First-principles data

formula  space group  case  expt.  theory  remark  result
fcc palladium  -  -  bulk modulus = 187 GPa (fcc, 298 K, annealed)  r2SCAN+rVV10  -  bulk modulus B<sub>0</sub> 199 GPa
FeB-type hafnium monosilicide  -  (001) surface, 10.4 Å film  -  r2SCAN  -  γ<sub>surf</sub> 2.5 J m-2
indium gallium aluminum nitride InGa<sub>3</sub>Al<sub>2</sub>N<sub>6</sub>  P3m1, trigonal  carbon-on-nitrogen substitution (next to 3 Ga and 1 In), 1 in 18  -  PBEsol  doubtful  net spin magnetisation per cell 0.280 μ_B; largest local spin magnetic moment μ<sub>spin</sub> 0.032 μ_B
potassium lanthanum titanium oxide KLaTi<sub>2</sub>O<sub>6</sub>  Amm2, orthorhombic  -  -  PBE0  -  computed E<sub>gap</sub> 4.3 eV
tetragonal hafnia  -  (100) surface, 10.8 Å film  -  PBE  -  γ<sub>surf</sub> 1.0 J m-2
osbornite (titanium nitride)  -  (001) surface, 18.9 Å film  -  vdW-DF-C09  doubtful: it includes the strain energy of another functional's geometry  γ<sub>surf</sub> 1.8 J m-2
niobium phosphide  I4<sub>1</sub>md, tetragonal  (110) surface, 4.7 Å film  -  PBEsol  -  ⟨d<sub>NN</sub>⟩ 2.485 Å; slab thickness between the outermost nuclei 3.775 Å; shortest interatomic distance d<sub>min</sub> 2.452 Å
magnesium scandium gallium oxide MgScGaO<sub>4</sub>  R3m, rhombohedral  (11-20) surface, 4.9 Å film  -  revTPSS  -  computed E<sub>gap</sub> 3.2 eV
titanium vanadium molybdenum nitride Ti<sub>2</sub>VMoN<sub>2</sub>  Imm2, orthorhombic  -  -  PET-OMAD-S (machine-learned potential)  -  bulk modulus B<sub>0</sub> 198 GPa
chromium monoboride  Cmcm, orthorhombic  (001) surface, 7.3 Å film  -  MACE-MPA-0 (machine-learned potential)  -  γ<sub>surf</sub> 3.6 J m-2
NiSi  Pmmn  -  NiSi (Pnma): volume = 12.09 Å³/atom (diffraction)  PBEsol  -  volume per atom 11 A^3/atom
La<sub>2</sub>Si<sub>3</sub>O<sub>9</sub>  P6<sub>3</sub>/m, hexagonal  gallium-on-silicon substitution, 1 in 6  -  LDA  -  unit cell dimension a 6.659 Å; c lattice constant 10.11 Å; mean dopant-site bond length (CN = 4) 1.828 Å; ΔV/V (per-atom volumes) 0.160 %
In2SbBi  R3m  (11-20) surface, 9.5 Å film  -  PBE+rVV10L  -  VBM depth below vacuum 4.4 eV
LN-type zinc metatitanate  -  -  ZnTiO3 (R-3): band gap = 3.06 eV  r2SCAN  -  computed E<sub>gap</sub> 3.3 eV
PdAg3  P-6m2  (11-20) surface, 7.1 Å film  -  PBE  -  E<sub>vac</sub> − E<sub>F</sub> 4.1 eV
SnGe<sub>2</sub>SiO<sub>8</sub>  Imm2, orthorhombic  boron-on-germanium substitution (site 2 of 2), 16.7% B  -  SCAN  doubtful  net spin magnetisation per cell 1 μ_B
cubic calcium stannate  -  -  CaSnO3 (Pnma): shear modulus = 89.3 GPa (powder, ultrasonic interferometry)  rigid-ion Morse (force field)  -  isotropic shear modulus μ (Hill approximation) 94.04 GPa; polycrystalline Young's modulus (Hill) 235.7 GPa; C<sub>11</sub> 315.3 GPa; C<sub>12</sub> 81.23 GPa; C<sub>44</sub> 81.21 GPa; ν<sub>H</sub> 0.253
intermetallic Ni<sub>2</sub>Cu<sub>5</sub>  C2/m, monoclinic  (100) surface, 12.3 Å film  -  PBE  doubtful: it includes the strain energy of another functional's geometry  γ<sub>surf</sub> 2.1 J m-2
intermetallic IrCuAl<sub>2</sub>  P4/mmm, tetragonal  -  -  PET-MAD-S 1.6 (machine-learned potential)  -  E<sub>f</sub> -0.6 eV per atom
intermetallic AgCuIn<sub>4</sub>  I422, tetragonal  (100) surface, 10.3 Å film  -  PET-OMAD-S (machine-learned potential)  -  γ<sub>surf</sub> 0.7 J m-2
Ca2NH  P-3m1  neutral N vacancy, 36-atom cell, from the pure elements  -  PBEsol  -  E<sub>f</sub> 3.3 eV
Sb<sub>2</sub>Te<sub>2</sub>Se  -  2D slab  -  PBE+D3  -  E<sub>f</sub> -0.1 eV per atom
pyrite cobalt disulfide  -  (001) surface, 5.4 Å film  -  PET-OMat-S (machine-learned potential)  -  γ<sub>surf</sub> 0.3 J m-2
Cs<sub>4</sub>Hg<sub>2</sub>Te<sub>3</sub>S  Pm, monoclinic  -  -  PBEsol  -  volume per atom 44 A^3/atom
gold gallium tin antimonide Au<sub>2</sub>GaSn<sub>2</sub>Sb  P-4m2, tetragonal  -  -  PET-OMat-S (machine-learned potential)  -  volume per atom 25 A^3/atom
BaSrBiNbO<sub>6</sub>  I-4, tetragonal  -  -  optB88-vdW  -  E<sub>f</sub> -2.8 eV per atom
intermetallic Fe<sub>2</sub>Co  -  (010)-cut slab, about 8 Å thick ({110} on the underlying cubic axes)  -  PBEsol  -  magnetization M 2.3 μB per atom
HfZrGe<sub>2</sub>O<sub>8</sub>  C2, monoclinic  indium-on-germanium substitution (site 2 of 2), 1 in 4  -  r2SCAN  -  ΔE<sub>sub</sub> 2.9 eV
Cr2Se3  R-3  -  a = 6.25, c = 17.28 Å (diffraction)  PBEsol  -  unit cell dimension a 6.137 Å; c lattice constant 16.93 Å
palladium nickel germanide PdNiGe<sub>2</sub>  P2<sub>1</sub>/m, monoclinic  -  -  PBE  -  average DOS within approximately ±0.2 eV of the Fermi level 0.350 states/eV per atom
HgZnSeTe  R3m, rhombohedral  -  -  r2SCAN  -  E<sub>f</sub> -0.4 eV per atom
titanium vanadium oxide TiVO<sub>4</sub>  I-4m2, tetragonal  -  -  CHGNet 0.3.0 (machine-learned potential)  -  volume per atom 12 A^3/atom